Calculated properties

formula  space group  system  theory  remark  ω_max(Γ) [1/cm]  expt.
tetragonal tungsten germanide (WGe2)  I4/mmm, tetragonal  -2% (001) biaxial strain  DFT-HSE06  without LO-TO splitting  283  -
In4GaPAs4  Imm2  -1.6% uniaxial strain along [010]  DFT-r2SCAN  without LO-TO splitting  322  -
Ga2Se3  I41md  +2.4% biaxial strain in the (001) plane  SOGGA  without LO-TO splitting  296  -
rhombohedral lithium lanthanum niobium oxide (LiLa2NbO6)  R3, rhombohedral  -  DFT-r2SCAN  doubtful; without LO-TO splitting  739  -
Hf4IrAu  P4/mmm  +1% uniaxial strain along [001]  DFT-HSE06  without LO-TO splitting  185  -
tetragonal Rh-Pd-Pt compound Rh8PdPt  P4/m, tetragonal  -  DFT-PBEsol  without LO-TO splitting  238  -
orthorhombic Ta-Mo compound TaMo5  Cmmm, orthorhombic  5 GPa  DFT-r2SCAN  without LO-TO splitting  283  -
rhombohedral FNSr2  R-3m, rhombohedral  -  DFT-PBEsol  without LO-TO splitting  426  -
rhombohedral C2GeSi7  R3m, rhombohedral  -3% (0001) biaxial strain  PET-MAD-S 1.6 (machine-learned potential)  without LO-TO splitting  776  -
orthorhombic strontium palladium hydride (SrPdH4)  Immm, orthorhombic  under +3% shear between [001] and [100]  DFT-HSE06  without LO-TO splitting  1968  -
monoclinic GeSi4Sn3  Cm, monoclinic  uniaxial [100] strain of -2%  DFT-r2SCAN  without LO-TO splitting  427  -
rhombohedral manganese sulfide (MnS2)  R-3m, rhombohedral  -  rVV10  without LO-TO splitting  341  MnS2 (pyrite, Pa-3): highest zone-centre phonon = 480 cm⁻¹ (powder, Raman scattering in diamond anvil cell)
rhombohedral Mg2S5Te2Zn5  R3m, rhombohedral  -  DFT-PBEsol  without LO-TO splitting  388  -
tetragonal Al4NSb3  I-42m, tetragonal  uniaxial [110] strain of +1.5%  DFT-r2SCAN  without LO-TO splitting  560  -
tetragonal Ti-Pt compound Ti2Pt  I4/mmm, tetragonal  -  HSE03  without LO-TO splitting  343  -
rhombohedral scandium selenide (Sc2Se3)  R-3m, rhombohedral  -  DFT (LDA)  without LO-TO splitting  295  -